{"formula": "Li3Cd3Sn", "sg": "P63/m", "xc": "RPBE", "remark": "−0.53 eV and −1.33 eV on other faces", "*OH adsorption energy ΔE from RPBE [eV]": -0.98}
{"formula": "Sb4As3", "sg": "R-3m", "case": "(0001)-oriented surface", "xc": "r²SCAN+rVV10", "work function Φ [eV]": 4.76}
{"formula": "Nb4W2Mo3", "sg": "P-3m1", "xc": "DFT (r2SCAN)", "ρ_calc [g cm⁻³]": 11.41, "energy above the convex hull of competing phases [meV atom⁻¹]": 19, "atomisation energy per atom [eV/atom]": 6.60, "DOS at E_F [per eV per atom]": 0.50}
{"formula": "InVO4 (indium vanadate)", "sg": "P-1", "case": "(010)-oriented surface", "xc": "DFT (r2SCAN)", "IP [eV]": 7.50}
{"formula": "Ti4V7MoO28", "sg": "R3", "xc": "DFT (r2SCAN)", "atomic volume [Å3/atom]": 15.9}
{"formula": "perovskite sodium zinc fluoride", "experiment": "volume 11.72 Å³/atom (293 K, diffraction)", "xc": "r²SCAN+rVV10", "atomic volume [Å3/atom]": 11.4}
{"formula": "ordered Cd0.8Zn0.2Te", "sg": "R3m", "xc": "DFT (r2SCAN)", "electronic contribution to the dielectric constant from r2SCAN": 7.60}
{"formula": "Bi5Al3Br12", "sg": "R-3c", "xc": "r²SCAN+rVV10", "ρ_calc [g cm⁻³]": 5.17, "energy above the convex hull of competing phases [meV atom⁻¹]": 14, "atomisation energy per atom [eV/atom]": 2.99}